First-principles data

With WC, we obtain for BaCaCu2O4 [Amm2] a near-Fermi-level density of states (DOS, window half-width ≈ 0.2 eV) of 0.183 states/eV per atom.
Calculations on GeVN2 [R-3m, #166] with PBEsol yield a net magnetic moment μ of 0.22 Bohr magnetons per atom.
Calculations on PtCoSi2 [P21, #4] (-2% biaxial strain in the (001) plane) with PBE yield a near-Fermi-level density of states (DOS, window half-width ≈ 0.2 eV) of 0.392 states/eV per atom, an E(ε) − E(0) of 3.885 meV atom⁻¹ and a ⟨σ∥⟩ (tension positive) of -2.491 GPa.
Calculations on Ti2InC [P63/mmc] with CHGNet 0.3.0 (machine-learned potential) yield a volume of 15.3 A^3/atom.
Calculations on Zn5MgO6 [P3m1, #156] (+0.8% biaxial strain in the (10-10) plane) with PBE yield an E(ε) − E(0) of 0.833 meV atom⁻¹ and a ⟨σ∥⟩ (tension positive) of 1.429 GPa.
Calculations on Pt2Si [P-62m] (+2.4% biaxial strain in the (0001) plane, other dimensions held) with PBEsol yield a computed band-gap energy of 0.00 eV.
Calculations on ZrNbC [P3m1, #156] with r²SCAN yield a volume of 15.5 A^3/atom.
With PBE, we obtain for NiPtGeSi [P4mm, #99] (+4.5% biaxial strain in the (010) plane, other dimensions held) a near-Fermi-level density of states (DOS, window half-width ≈ 0.2 eV) of 0.340 states/eV per atom, an E(ε) − E(0) of 52.99 meV atom⁻¹ and a ⟨σ∥⟩ (tension positive) of 11.75 GPa.
With HSE06, we obtain for SrSbSe2F [P4/nmm, #129] (+1.2% biaxial strain in the (001) plane) (remark: doubtful: the step to a band edge, which was taken from another method's bands, may not hold here) a computed band-gap energy of 0.17 eV.
Calculations on PdPtTeSe3 [Pc, #7] with rev-vdW-DF2 yield a minimum first-shell coordination distance d_min of Te of 2.593 Å and a longest Te–X distance (X = first-shell neighbor) of 2.629 Å.
In the lab, unstrained YNi5 (P6/mmm) shows a volume of 13.65 Å³/atom (diffraction). Calculations on YNi5 [P6/mmm] (+2% biaxial strain in the (0001) plane) with PBEsol yield a volume of 13.4 A^3/atom.
With LDA, we obtain for cubic perovskite cesium cadmium chloride (+2% biaxial strain in the (001) plane) an E(ε) − E(0) of 4.612 meV atom⁻¹ and a ⟨σ∥⟩ (tension positive) of 1.549 GPa.
Calculations on NbAl2 [I4/mmm] (at 9 GPa) with PBEsol yield a (V − V0)/V0 of -5.929 %.
Calculations on ordered W0.5Mo0.5Se3 [P4/mmm, #123] with PET-OMAD-S (machine-learned potential) (remark: without LO-TO splitting) yield a maximum zone-center phonon frequency (no LO-TO splitting) of 294 cm^-1.
In experiments on Cu3SbS4 (I-42m), the volume is 19.49 Å³/atom (diffraction). With MACE-MPA-0 (machine-learned potential), we obtain for Cu3SbS4 [I-43m, #217] a volume of 17.7 A^3/atom.
With PBE, we obtain for CaLi2Si2O6 [R-3, #148] a me* of 0.52 m_0.
With PBEsol, we obtain for HfTiN [Cmmm] a near-Fermi-level density of states (DOS, window half-width ≈ 0.2 eV) of 0.452 states/eV per atom.
Calculations on V3HfSe8 [P1, #1] with PBE yield a net magnetic moment μ of 0.26 Bohr magnetons per atom.
Calculations on Sn4V4Co3 [P3m1, #156] (on the lattice of Co3Ni4Sn4) with PBEsol yield a near-Fermi-level density of states (DOS, window half-width ≈ 0.4 eV) of 1.077 states/eV per atom.
With PBE, we obtain for beta-AgLi [Pm-3m, #221] a heat of formation of -0.22 eV/atom.
With PBEsol, we obtain for ordered In0.5Al0.5P [P3m1, #156] (P3m1 order with 17% unlike pairs) a volume of 22.8 A^3/atom.
Calculations on Sn3S2Se4 [P-3m1, #164] (P-3m1 order with 17% unlike pairs) with r2SCAN+D3(BJ) yield an energy relative to the P3m1 ordering of 0.162 meV atom⁻¹.
Calculations on SnPbSTe [R3m, #160] with PET-OMAD-S (machine-learned potential) yield a heat of formation of -0.40 eV/atom.
With HSE06, we obtain for a freestanding sheet of GeSb2SeTe3 (-1% uniaxial strain along a shortest lattice vector) (remark: doubtful: the k-points may have missed a band edge, or a crossing of bands) a computed band-gap energy of 0.48 eV.